Simulation summary

Formula & Space group & Functional & Result & measured \\
\hline
PrFe4P12 & Im-3 & DFT (r2SCAN) & lattice constant a 7.796 Å & a = 7.815 Å (X-ray diffraction) \\
EuVO4 & I4_1/amd & B3LYP & lattice constant a 7.302 Å; lattice constant c 6.402 Å & a = 7.236, c = 6.365 Å (tetragonal zircon-type, 300 K, powder XRD) \\